RbSbSiS4 (P21/m) | r²SCAN+rVV10 | hole mass (at 15° from [101]) 1.5 m_e | hole mass (along b) 1.6 m_e | hole mass (at 3° from [10−1]) 4.2 m_e
HgIr2S4 (Fd-3m) | r2SCAN meta-GGA | electron density of states mass 1.5 m_e | effective density of conduction states at 300 K 4.4e+19 per cm³ | distance to the next conduction band 0.04 eV | hole mass 1.6 m_e | hole density of states mass 7.5 m_e | effective density of valence states at 300 K 5.1e+20 per cm³
C20H30N2O6P2 (P-1, triclinic) | r²SCAN+rVV10 | mean Bader basin volume (C) 9.7 Å³ | mean Bader basin volume (H) 6.4 Å³ | mean Bader basin volume (P) 3.6 Å³ | mean Bader basin volume (O) 16.0 Å³ | mean Bader basin volume (N) 16.2 Å³
Sr2CaAsN (P4/mmm, tetragonal) | r²SCAN+rVV10 | nearest neighbours (Ca–N) 2.37 Å | nearest neighbours (Sr–N) 2.53 Å | nearest neighbours (Sr–As) 3.47 Å
Rb2Cd(SeO3)2 (R-3m, rhombohedral) | r2SCAN meta-GGA | electrons per atom (filled shells, Rb 4p) 6.0 | band centre from the valence band top (filled shells, Rb 4p) -8.90 eV | electrons per atom (filled shells, Cd 4d) 10 | band centre from the valence band top (filled shells, Cd 4d) -6.13 eV | electrons per atom (filled shells, Se 4p) 2.2 | band centre from the valence band top (filled shells, Se 4p) -4.41 eV
Fr3LiIrO4 (C2/c, monoclinic) | r2SCAN meta-GGA | theoretical band gap 1.2 eV
Ba2SnTe2Se2 (P21/m) | r²SCAN+rVV10 | field gradient Vzz (Sn) -1.93 ×10²¹ V/m² | field gradient's asymmetry (Sn) 0.36 | field gradient Vzz (Se) 28.3 ×10²¹ V/m² | field gradient's asymmetry (Se) 0.08
Co8Ge2B3 (Pmmn, orthorhombic) | r2SCAN meta-GGA | field gradient Vzz (Ge) 12.0 ×10²¹ V/m² | field gradient's asymmetry (Ge) 0.43 | quadrupole coupling size (Ge) 56.9 MHz | highest NQR line (Ge) 9.34 MHz
AgP15 (P-1) | r2SCAN meta-GGA | r2SCAN gap without the coupling 1.18 eV
RhV3S6 (P-1) | HSE06 hybrid DFT | theoretical least direct gap 1.10 eV
Ni3PtO (Pm-3m, cubic) | r2SCAN meta-GGA | unscreened plasma energy of free electrons 3.95 eV | plasmonic quality −ε1/ε2 at 633 nm 0.30 | sunlight absorbed by an opaque piece 40 % | daylight through a 10 nm film 27 % | mean interband ε2 from 800 to 2500 nm 39
ScZr3Sn (P-1, triclinic) | r2SCAN meta-GGA (remark: metallic, and in good metals electrons carry most of the heat) | bulk over shear modulus 2.50 | longitudinal sound speed 4.72 km/s | transverse sound speed 2.41 km/s | mean sound speed 2.70 km/s | Debye temperature 283 K | minimum lattice thermal conductivity 0.66 W/(m K)
CeZrSe4 (C2/m) | r²SCAN+rVV10 shifted to the HSE06 gap | refractive index at 589 nm (perpendicular to the bc plane) 3.10 | refractive index at 589 nm (along b) 3.77 | refractive index at 589 nm (along c) 3.90
Cd3(BO3)2 (Pnnm) | r2SCAN meta-GGA | electron mass (along b) 0.37 m_e | electron mass (along a) 0.38 m_e | electron mass (along c) 0.40 m_e
Cu2S (P43212) | r2SCAN meta-GGA | mean Bader charge (Cu) 0.42 e | mean Bader charge (S) -0.85 e
YScTeSe (R3m) | r2SCAN meta-GGA | plasmonic quality −ε1/ε2 at 633 nm 0.45 | sunlight absorbed by an opaque piece 52 % | daylight through a 10 nm film 55 % | width of hyperbolic range 0.00 eV | mean interband ε2 from 800 to 2500 nm 34
Ca2CoWO6 (C2/m) | r²SCAN+U shifted to the HSE06 gap | onset of direct absorption at 1 per μm 3.58 eV | theoretical onset above band gap 0.41 eV | onset of direct absorption at 10 per μm 3.99 eV | direct absorption at 589 nm 0.00 per μm | efficiency of an ideal solar cell 0.5 μm thick by direct absorption 1.0 %
Ni3PtSi4 (Pm) | r2SCAN meta-GGA | plasma frequency 4.78 eV | rms Fermi velocity 6.50 ×10⁵ m/s | resistivity times mean free path 14.7 ×10⁻¹⁶ Ω m² | lowest plasma frequency 3.99 eV | highest plasma frequency 5.27 eV | resistivity times mean free path along best axis 11.5 ×10⁻¹⁶ Ω m²
ScZr2Pd3 (P4/mmm, tetragonal) | r2SCAN meta-GGA | quadrupole coupling size (Zr) 1.42 MHz | highest NQR line (Zr) 0.426 MHz
FeCo3Ge (Cmcm) | r2SCAN meta-GGA | energy of formation -0.1 eV per atom
Pd7Pt2Ga2 (Imm2, orthorhombic) | r2SCAN meta-GGA | field gradient Vzz (Ga) -2.26 ×10²¹ V/m² | field gradient's asymmetry (Ga) 0.58 | quadrupole coupling size (Ga) 9.35 MHz | highest NQR line (Ga) 4.93 MHz
TiW2 (I4/mmm) | r2SCAN meta-GGA | interband ε2 (3 eV) 21 | interband ε2 (5 eV) 24
TiRh2Ir (P4/mmm) | r2SCAN meta-GGA | electrons per atom (filled shells, Ti 3d) 2.8 | band centre from the Fermi level (filled shells, Ti 3d) -2.44 eV | electrons per atom (filled shells, Rh 4d) 8.2 | band centre from the Fermi level (filled shells, Rh 4d) -2.92 eV | electrons per atom (filled shells, Ir 5d) 7.9 | band centre from the Fermi level (filled shells, Ir 5d) -3.11 eV
titanium disilicide (TiSi2) (Pnma, orthorhombic) | r2SCAN meta-GGA | volume 14 Å³ per atom [experimental value: TiSi2 (Fddd): volume 14.14 Å³/atom (diffraction)]